Simulation summary

A neutral oxygen-site vacancy (V_O) (next to 2 Nb) in NbTiSr₂O₆ in P4/mmm, No. 123 (30-atom supercell) was studied in PBE, where its density of states N(E) averaged over approximately EF ± 0.4 eV equals 0.265 states/eV per atom. Within PET-OMat-S (machine-learned potential), an aluminum atom occupying a zinc lattice site (Al_Zn) (site 2 of 2) in ordered Mg₀.₅Zn₀.₅O in P3m1, No. 156 (1-in-8 replacement) is found to have a substitution energy of -2.4 eV. In experiments on bulk Al2O3 (θ, C2/m), the band gap is 7.4 eV. The (100) facet of theta-Al₂O₃ (11.6 Å thick layer) was studied in PBE, where its calculated VBM–CBM gap equals 4.4 eV. The (112̄0) facet of ordered Cd₀.₄Zn₀.₆S in R3m, No. 160 (3.9 Å thick layer) was studied in PBEsol, where its average nearest-neighbor distance equals 2.282 Å, its film thickness measured between the outermost atomic centers equals 2.633 Å and its shortest interatomic distance d_min equals 2.237 Å. As measured, WO3 (P21/c) has a smallest direct gap of 3.5 eV (direct optical gap, photoelectrochemical). Within HSE06, hexagonal WO3 in P6/mmm is found to have a calculated minimum vertical band gap of 2.503 eV. Experimentally, undoped MgTe (β, wurtzite, P63mc) has a band gap of 3.49 eV (direct). Within HSE06, a selenium atom occupying a tellurium lattice site (Se_Te) in wurtzite MgTe in P6₃mc, No. 186 (1-in-18 replacement) is found to have a calculated largest gap near EF of 3.256 eV and a calculated E_gap (HOMO-LUMO) of 3.256 eV. Within PW91, the (112̄0) facet of CuCo in P6̄m2, No. 187 (4.9 Å thick layer) is found to have a surface formation energy of 2.3 J m⁻². The (001) surface of YO in Fm-3m (12.1 Å film) was studied in PBE, where its surface formation energy equals 0.8 J m⁻². Within PBEsol, the (112̄0) facet of ordered In₀.₆Al₀.₄As₀.₂Sb₀.₈ in R3m, No. 160 (8.9 Å thick layer) is found to have a surface formation energy of 0.4 J m⁻². Within HSE06, a sheet of InBi₂SbTe₆ (remark: doubtful) is found to have an E_vac − E_VBM of 5.3 eV. The (112̄0) facet of SnPbSSe in R3m, No. 160 (6.3 Å thick layer) was studied in PBEsol, where its conduction band minimum below the vacuum level equals 4.0 eV. As measured, SnSb (Fm-3m) has a volume of 28.79 Å³/atom (diffraction). SnSb in Pmna, No. 53 was studied in PET-OMAD-S (machine-learned potential), where its V/N equals 28 Å^3/atom. Within HSE06@PBE, Cd2ZnTe3 in C2 is found to have a calculated VBM–CBM gap of 1.6 eV. Within PBE, a nickel atom occupying a platinum lattice site (Ni_Pt) (next to 8 Fe, 2 Pd and 2 Pt) in PdPt₃Fe₄ in Cmmm, No. 65 (8.33% Ni doping) is found to have a length of lattice vector a of 5.424 Å, a b lattice parameter of 10.84 Å, a unit-cell edge length c of 3.758 Å, a ⟨d⟩ from the doped site to its 12 NNs of 2.651 Å and a ΔV_atom/V_atom of -1.049 %. The (010) facet of monoclinic TaTe₂ in C2/m, No. 12 (5.4 Å thick layer) was studied in PET-OMat-S (machine-learned potential), where its surface formation energy equals 0.5 J m⁻². PbCsBr₂Cl in P4/mmm, No. 123 was studied in PBEsol (remark: doubtful: the cell and its end members may not have kept one structure), where its mixing enthalpy with respect to Pm3̄m CsPbBr₃ and Pm3̄m CsPbCl₃ equals 1.205 meV per atom. Experimentally, VIr3 (Pm-3m) has a volume of 13.85 Å³/atom (diffraction). Within PET-MAD-S 1.6 (machine-learned potential), VIr3 in I4/mmm is found to have a V/N of 14 Å^3/atom. Within rVV10, the (100) facet of orthorhombic CuSe₂ (15.0 Å thick layer) is found to have a density of states N(E) averaged over approximately EF ± 0.2 eV of 0.449 states/eV per atom. Within PBEsol, the (111) facet of Ni₃Si in Pm3̄m, No. 221 (4.0 Å thick layer) is found to have an average nearest-neighbor distance of 2.391 Å, a film thickness measured between the outermost atomic centers of 1.959 Å and a shortest interatomic distance d_min of 2.391 Å. Within PBE, SnRb₂Br₅Cl in I4mm, No. 107 is found to have a heat of formation of -1.3 eV per atom. A sheet of Ge2SSe in P21/m (2 layers) was studied in rev-vdW-DF2, where its conduction band minimum below the vacuum level equals 3.8 eV. Within optB88-vdW, GeZnSnO₄ in Imma, No. 74 is found to have a directionally averaged hole effective mass (harmonic mean) of 1.433 m0. Within WC, ordered Mg₀.₂₅Cd₀.₇₅O in Pm, No. 6 (remark: doubtful: the gap is so narrow that the bands may be inverted) is found to have an average electron effective mass of 0.09 m0. The (112̄0) facet of ordered GaTe₀.₅Se₀.₅ in R3̄m, No. 166 (4.0 Å thick layer) was studied in PBE+D3(BJ) (remark: doubtful: it includes the strain energy of another functional's geometry), where its surface formation energy equals 0.4 J m⁻².